DFT results

1. hexagonal Th₂CsAs₃ in P6₃/mmc: r2SCAN+rVV10 density 6.98 g/cm3, decomposition energy (negative if stable) 3 meV/atom, cohesive energy per atom 5.10 eV/atom
2. Al16P8I13Br11 in P1: DFT-HSE06 calculated band-gap energy 3.05 eV
3. pyrochlore Lu₂Ge₂O₇: DFT-HSE06 calculated minimum direct band gap 5.59 eV, calculated Eg (with SOC) 5.38 eV
4. monoclinic NH₆Mg₃AlSi₃O₁₂ in P2₁, ion: Mn2+: r2SCAN+U, scaled to measurement r2SCAN+U-derived photon energy of Mn(II) emission 1.63 eV
5. monoclinic Ga₂Ta₆Ge₉As in C2, (101̄) face: DFT-r2SCAN surface formation energy 1.51 J/m2
6. CeCoGa in C2/m, (31-1) surface, no spin: DFT-PBEsol surface formation energy 1.29 J/m2
7. AlB2-type YB₂ in P6/mmm, dilute limit of Pa doping: DFT-r2SCAN solution energy of Pa on the Y site 0.13 eV, solution energy of Pa on the Y site at saturation 0.39 eV, relaxation volume of Pa on the Y site 0.3 Å³, Pa–vacancy binding energy for Pa on the Y site -0.06 eV
8. GaAsO4 in Pnma: r2SCAN+rVV10 electron density-of-states effective mass 0.36 m₀, valence-band DOS effective mass 4.34 m₀, closest approach in energy of the next band to the lowest conduction band in the vicinity of the CBM 2.16 eV, lightest principal electron mass 0.33 m₀, heaviest principal electron mass 0.40 m₀, absolute CBM offset between spin channels 0.00 eV
9. monoclinic Au₈Cu₂Pd₅Zr₅ in P2/c: DFT-r2SCAN average volume per atom 17.0 Å³/atom
10. LiBiO2(OH)2 in C2/m: DFT-HSE06 calculated band-gap energy 2.79 eV
11. PbBiMn2AlO8 in C2/m: r2SCAN+U+rVV10 net magnetic moment μ 0.00 μB per atom
12. tetragonal Th₂ZnN₂ in I4/mmm: DFT-r2SCAN calculated band-gap energy 0.00 eV
13. CaAl2SiO6 in P21/c: PBEsol ΔSCF, scaled to measurement est. first 4f-to-5d transition energy of Ce(III) in absorption 3.60 eV
14. La2Pd2O7 in Fd-3m: DFT-r2SCAN heat of formation -2.02 eV/atom
15. Ba6ZnSnO2 in Pmma, (010) surface: DFT-r2SCAN (remark: on the Ba side of (010), N next to Ba, H to Ba and O) kinetic barrier to dissociation of surface-bound NH₃ with the r2SCAN meta-GGA 0.35 eV, ETS for NH₃ dissociation in r2SCAN -0.23 eV
16. rhombohedral Cu₂TiScAs₃ in R3m: DFT-r2SCAN heat of formation -0.74 eV/atom
17. SiTe2 in I-42d, no spin: r2SCAN+rVV10 average volume per atom 33.2 Å³/atom
18. Tm6ZnSb2 in P-62m: DFT-PBEsol bulk modulus K 67 GPa
19. orthorhombic Sc₄Se₃SCl₄ in Cmm2: DD-RSH-CAM with spin-orbit coupling calculated band-gap energy 3.09 eV
20. trigonal Y₂CClF in P321: r2SCAN+rVV10 sliding energy barrier 0.19 meV Å⁻², barrier height for layer gliding (at the higher-barrier gap where there are two) 2.90 meV Å⁻²
21. chalcopyrite InLiTe₂, (110) face: DFT-r2SCAN ionization potential 5.85 eV
22. AlAsO4 in P21/c: r2SCAN+rVV10 rigidity modulus 161 GPa, Young's modulus (Y) 395 GPa
23. SrN4 in I41/amd: r2SCAN+rVV10 heat of formation -0.33 eV/atom
24. hexagonal Zr₄SiN₃ in P6₃/mmc: DFT-r2SCAN net magnetic moment μ 0.00 μB per atom